Within PET-OMat-S (machine-learned potential), WRuN2 (space group Cc, no. 9) is found to have a B_0 of 217 GPa.
TiWSe2 (space group P-3m1, no. 164) was studied in GGA-PBE, where its formation energy equals -0.27 eV/atom.
Within DFT-LDA, Nb5CN4 (space group R-3m, no. 166) (pressurized to 3 GPa) is found to have a volume per atom of 10.4 Å3/atom.
Within DFT-LDA, gallium phosphide (space group R-3m, no. 166) (-0.75% equibiaxial strain in (0001)) is found to have a volume per atom of 19.8 Å3/atom. In experiments on unstrained GaP (F-43m), the volume is 20.24 Å³/atom (diffraction).
AgTl (space group P4/mmm, no. 123) (lattice parameters set to AgCd values) was studied in RPBE, where its near-Fermi-level density of states (DOS, window half-width ≈ 0.2 eV) equals 0.344 states/eV per atom.
Ti3CoSi8 (space group Pm-3m) was studied in DFT-LDA, where its near-Fermi-level density of states (DOS, window half-width ≈ 0.4 eV) equals 0.650 states/eV per atom.
Within PET-OMat-S (machine-learned potential), GeSn2N4 (space group Pm, no. 6) is found to have a lowest optical phonon frequency at Γ (imaginary shown as negative) of 57.76 cm⁻¹.
VNbC2 (space group P-6, no. 174) was studied in r²SCAN, where its near-Fermi-level density of states (DOS, window half-width ≈ 0.4 eV) equals 0.434 states/eV per atom.